Calculated properties

[PBEsol] α-Na2MoO4, +1% uniaxial strain along [001], other dimensions held: static dielectric constant = 6.6; vs measured: unstrained Na2MoO4 (Fd-3m): static permittivity = 4.1 (ceramic, microwave, 13.394 GHz)
[PBE+D3(BJ)] Ag2PbGeO4 [P-3m1], at 6 GPa: density of states within about 0.2 eV of the Fermi level = 0.346 states/eV per atom
[r2SCAN] L10 FePd [P4/mmm, tetragonal], at 1.5 GPa: net magnetic moment = 1.71 μB/atom; vs measured: Fe0.5Pd0.5 (alloy, Fm-3m) at ambient pressure: saturation moment per atom = 1.586 μB
[PW91] R-Nb2O5: hole mass (harmonic mean over directions) = 2.097 m_e